Simulation summary

formula & symmetry & system & theory & remark & result & expt. \\
\hline
Mg₂HfSiO₆ & R3 & +1.2% uniaxial strain along [0001] & PET-OMat-S (machine-learned potential) & - & strain energy 1.044 meV atom⁻¹; uniaxial stress (+ tensile, − compressive) 2.905 GPa & - \\
AgCuAs₂S₂ & Pmn2₁ & - & GGA-PBE & - & maximum distance from Cu to its first-shell neighbors 2.455 angstrom & - \\
CsCaI₂Br & Pmmm & +2% biaxial strain in the (001) plane & GGA-PBEsol & without LO-TO splitting & maximum zone-center phonon frequency (no LO-TO splitting) 194 1/cm & - \\
WMoTe₄ & P6̄m2 & -1.5% biaxial strain in the (0001) plane & LDA & - & hole eff. mass (directional harmonic avg.) 0.564 m₀ & - \\
Au3CuSn4 & P2/m & - & PBE+D3 & doubtful: it includes the strain energy of another functional's geometry & ΔHf -0.1 eV/atom & - \\
Zn2SSe & P3m1 & -1% biaxial strain in the (0001) plane & HSE06@PBE & - & calculated Eg (direct) 2.567 eV & - \\
Fe₃Co₃S₈ & R3̄m & +3% biaxial strain in the (0001) plane & LDA & - & magnetization M 0.3 μB/atom & - \\
Hg₂AsBr & P3m1 & - & r²SCAN & - & average DOS within approximately ±0.2 eV of the Fermi level 0.134 states/eV per atom & - \\
Sn₅MgO₆ & P4mm & +1.5% biaxial strain in the (001) plane & r2SCAN+D3(BJ) & - & me* 0.37 m₀ & - \\
Pt₃S₂Se₄ & C2/m & C2/m order with 50% unlike pairs & optB88-vdW & doubtful: it includes the strain energy of another functional's geometry & ΔHf -0.4 eV/atom & - \\
ZnSnO₃ (zinc metastannate) & C2/m & - & PBE+D3(BJ) & doubtful & hole eff. mass (directional harmonic avg.) 2.265 m₀ & - \\
Sr₂TiVO₆ & P4/mmm & +0.8% biaxial strain in the (100) plane & MACE-MPA-0 (machine-learned potential) & - & average volume per atom 12 Å3/atom & - \\
Ti₄CoNiCu₂ & P4mm & +3.6% biaxial strain in the (110) plane & GGA-PBEsol & - & average DOS within approximately ±0.2 eV of the Fermi level 0.924 states/eV per atom; spin polarisation of the electronic states near the Fermi level -19.33 %; largest local spin magnetic moment μ_spin 1.053 μB & - \\
Cd₆SSe₅ & P3m1 & - & GGA-PBEsol & - & calculated energy gap 0.4 eV & - \\
Pt₆TiSi₂ & P6̄ & -3% biaxial strain in the (0001) plane & PET-OMat-S (machine-learned potential) & - & strain energy 15.50 meV atom⁻¹; mean in-plane normal stress in the tension-positive convention -5.420 GPa & - \\
CoCuPt & P63/mmc & - & GGA-PBEsol & - & ΔHf 0.1 eV/atom & - \\
LiGaO₂ (lithium gallium oxide) & P4₁2₁2 & - & HSE & - & calculated energy gap 5.1 eV & LiGaO2 (Pna21): band gap = 5.6 eV (powder, optical band gap) \\
CaMgCo₂Al₈ & Cmmm & +2% biaxial strain in the (001) plane & r²SCAN & - & average DOS within approximately ±0.4 eV of the Fermi level 0.254 states/eV per atom & - \\
La4N2Te3 & Pnnm & - & PW91 & - & calculated energy gap 0.7 eV & - \\
SiO₂ (silicon dioxide) & P6₃22 & +1.2% biaxial strain in the (0001) plane & GGA-PBE & - & minimum optical phonon frequency ω_min at the Γ point (imaginary modes negative) -49.40 1/cm & - \\
AlB₅P₆ & Amm2 & at 6 GPa & LDA & - & average DOS within approximately ±0.4 eV of the Fermi level 0.128 states/eV per atom & - \\
CuSe (copper monoselenide) & P4/nmm & -2.25% uniaxial strain along [100], other dimensions held & LDA & - & average DOS within approximately ±0.2 eV of the Fermi level 0.650 states/eV per atom; mean magnitude of the group velocity on the Fermi surface 4.927 10⁵ m/s & - \\
MgZnS₁₀ & C2/m & on the lattice of MgCdS10 & GLLB-SC & - & me* 0.70 m₀ & - \\
LaYAl₂O₆ & R32 & +1.2% uniaxial strain along [0001] & GGA-PBEsol & - & avg. transverse strain εT -0.223 % & - \\